Computed values

| compound | space group | case | method | remark | result | experimental value |
|---|---|---|---|---|---|---|
| H3PSe4 | Cm | - | MACE-MPA-0+D3(BJ) (machine-learned potential) | - | lowest zone-center optical phonon frequency (negative if imaginary) 11.35 1/cm | - |
| SmNiRuGe2 | I-4m2, tetragonal | at 4.5 GPa | DFT-PBEsol | - | electronic density of states near the Fermi level (within about 0.2 eV) 1.990 states/eV per atom; spin polarization near the Fermi level 77.84 %; maximum local spin moment 5.529 μB | - |
| FeS6F2 | P-1, triclinic | spins ferromagnetic | LDA+U | - | maximum local spin moment 3.581 μB | - |
| La4Cu4As3P | Imm2, orthorhombic | at 1.5 GPa | mTASK | - | electronic density of states near the Fermi level (within about 0.4 eV) 0.514 states/eV per atom | - |
| In2Ga4Te5Se | Cm, monoclinic | +3% biaxial strain in the (010) plane, other dimensions held | rev-vdW-DF2 | - | total energy per atom referenced to zero strain 7.794 meV/atom; mean in-plane stress σ_∥ (positive = tensile) 1.285 GPa | - |
| Zr3Ta5N6 | C2/m, monoclinic | - | BEEF-vdW | - | formation enthalpy -1.0 eV per atom | - |
| Ni3Sn4 | C2/m, monoclinic | - | hybrid DFT (HSE06) | doubtful: the average over energy may be far from the value at the Fermi level itself, and can even change the other way | electronic density of states near the Fermi level (within about 0.2 eV) 0.309 states/eV per atom | - |
| TaW4Cr4 | I4/mmm, tetragonal | +2% biaxial strain in the (001) plane, other dimensions held | DFT (r2SCAN) | - | mean nearest-neighbour distance 2.633 Å; shortest Ta–X distance (X in the first shell) 2.719 Å; largest Ta–ligand distance in the first coordination shell 3.055 Å | - |
| IrCo3Ni | Imm2 | +2% biaxial strain in the (010) plane | PET-OMat-S (machine-learned potential) | - | volume per atom 12 Å³ per atom | - |
| NbPtAg3Pd | C2/m, monoclinic | - | SevenNet-0 (machine-learned potential) | - | formation enthalpy -0.1 eV per atom | - |
| SnPt3Te8 | P-3m1, trigonal | +2% biaxial strain in the (0001) plane, other dimensions held | SG4 | - | electronic density of states near the Fermi level (within about 0.4 eV) 0.412 states/eV per atom | - |
| LiSc4Ru2 | R-3m, rhombohedral | - | PET-OMat-S (machine-learned potential) | - | formation enthalpy -0.3 eV per atom | - |
| In3GaSbAs3 | R3m, rhombohedral | at 4 GPa | hybrid DFT (HSE06) | - | computed electronic band gap 0.7 eV | - |
| Ca2RuCu3O6 | C2/m, monoclinic | - | PBEsol+DMFT | - | maximum PM-phase persistent d-shell moment 2.503 μB; largest instantaneous d-electron local moment 2.784 μB | - |
| InCr4NiSe8 | F-43m, cubic | - | BEEF-vdW | doubtful | electronic density of states near the Fermi level (within about 0.4 eV) 0.399 states/eV per atom; spin polarization near the Fermi level 78.42 %; maximum local spin moment 3.027 μB | - |
| CaLaNi2Si4 | Amm2 | - | DFT (r2SCAN) | - | formation enthalpy -0.7 eV per atom | - |
| Ge2SeTe | - | sheet | HSE12s | doubtful | ionization energy 4.3 eV | - |
| UAsTe | P4/nmm, tetragonal | - | hybrid DFT (HSE06) | doubtful: the cells may be in different spin or electronic states, so their differences needn't come from the stated change | electronic density of states near the Fermi level (within about 0.2 eV) 0.406 states/eV per atom; spin polarization near the Fermi level 62.97 %; maximum local spin moment 2.539 μB | UAsTe (UGeTe type, I4/mmm): ordered moment = 1.6 μB (for U) |
| SrNi2P2 | I4/mmm, tetragonal | +1.2% biaxial strain in the (110) plane | DFT (r2SCAN) | - | volume per atom 17 Å³ per atom | - |
| BaBiAsO6 | P312, trigonal | - | hybrid DFT (HSE06) | - | computed electronic band gap 3.3 eV | - |
| LaMnIn5 | P4/mmm, tetragonal | -0.5% biaxial strain in the (100) plane | PBEsol+DMFT | - | computed electronic band gap 0.0 eV | - |
| C4H8CuN2O4 | P21/c, monoclinic | at 6 GPa | MN15 | - | computed electronic band gap 5.4 eV | - |
| BiBr3 | R-3, rhombohedral | - | MACE-MPA-0+D3(BJ) (machine-learned potential) | - | volume per atom 35 Å³ per atom | BiBr3 (C2/m): volume = 36.37 Å³/atom (diffraction) |
| Mg2RuFeO6 | R3 | R3 order with 77% unlike pairs | DFT-PBEsol | doubtful | volume per atom 10 Å³ per atom | - |
| L-Mg2NF | - | - | SevenNet-l3i5 (machine-learned potential) | - | formation enthalpy -1.8 eV per atom | - |
| GeSiC | Ima2, orthorhombic | - | WC | - | electronic density of states near the Fermi level (within about 0.2 eV) 0.386 states/eV per atom | - |
| C4H7I2NSe2 | Cc, monoclinic | - | DFT-PBEsol | - | volume per atom 16 Å³ per atom | - |
| MgTiAu4 | Cmmm, orthorhombic | - | DFT-PBEsol | - | lowest zone-center optical phonon frequency (negative if imaginary) 28.32 1/cm | - |
| ordered Hg0.6Zn0.4S | I-4m2, tetragonal | on the lattice of Cd3Zn2S5 | hybrid DFT (HSE06) | - | computed minimum direct band gap 1.298 eV; median energy of optical transitions 6.122 eV | - |
| BeMnS2 | I-42d, tetragonal | - | mBEEF | - | orientationally averaged effective hole mass (harmonic average) 2.191 m₀; maximum local spin moment 4.345 μB; median energy of optical transitions 7.209 eV | - |
| Sr4Cu6AlGa | Fmm2, orthorhombic | on the lattice of Sr4Au6AlGa | hybrid DFT (HSE06) | - | electronic density of states near the Fermi level (within about 0.4 eV) 0.497 states/eV per atom | - |
| In5Ga3P4As4 | R3m | - | DFT (r2SCAN) | - | electron effective mass m* 0.05 m₀ | - |